Simulation summary

Calculations on Ca6Ga2As2Se5 in No. 160 with r2SCAN+rVV10 yield a heat of formation of -1.75 eV per atom.
With r²SCAN, we obtain for 6H-perovskite Ba3InRu2O9 a site magnetic moment (max.) of 1.37 μ_B, a saturation magnetization of 0.00 T and an energy change from FM to the most stable non-FM ordering of -10 meV per magnetic atom.
Calculations on CaThC3 in No. 63 with r²SCAN yield a net spin moment of 0.00 Bohr magnetons per atom.
Calculations on ErY15Ni15ThO56 in R-3m with r2SCAN+U yield a cell volume per atom of 11.0 Å³/atom.
Calculations on Cu2WO4 in Cmc21 with r2SCAN+U yield a net spin moment of 0.00 Bohr magnetons per atom.
Calculations on Na3SeS2 in No. 150 with r2SCAN+rVV10 yield a heat of formation of -1.00 eV per atom.
Calculations on GeO2 in R-3 (ion: H, by: interstitial, directions: 3) with a search for hops corrected in HSE06 (with a learned potential, which alone relaxed some or all structures) (remark: here with no correction for the supercell's size) yield a HSE06-calculated migration energy E_m for 3D diffusion of H_i of 1.36 eV.
With DD-RSH-CAM, as a correction to r2SCAN+rVV10, we obtain for the (0001) surface of TlIn2Ga2O6(AsO4) in R-3 a DD-RSH-CAM ionization potential of 12.27 eV and an E_vac − E_CBM (DD-RSH-CAM) of 8.65 eV.
Calculations on SrV10O15 in Cmce with r2SCAN+U yield a cell volume per atom of 10.7 Å³/atom. Experimentally, SrV10O15 (Cmce) has a volume of 10.29 Å³/atom (diffraction).
Calculations on NaLi2NbSi4O12 in No. 5 with r²SCAN yield a cell volume per atom of 11.3 Å³/atom.
With r²SCAN, we obtain for Ba2AgP in R-3m a calculated direct band gap of 1.02 eV.
With HSE06 with spin-orbit coupling where it matters, averaged at 300 K, over all directions, we obtain for Ag2BeSiSe2S2 in No. 7 (carriers: holes) a HSE06 mean hole effective mass m_h* of 0.62 m₀.
With r²SCAN, we obtain for NbPd2Pt in No. 31 a net spin moment of 0.00 Bohr magnetons per atom.
With r²SCAN, we obtain for ThO2 in Fm-3m a net spin moment of 0.00 Bohr magnetons per atom.
Calculations on ThFe2B2 in No. 70 with r²SCAN yield a heat of formation of -0.26 eV per atom.
Calculations on AgIn3Se5 in No. 20 with r2SCAN+rVV10 yield a heat of formation of -0.52 eV per atom.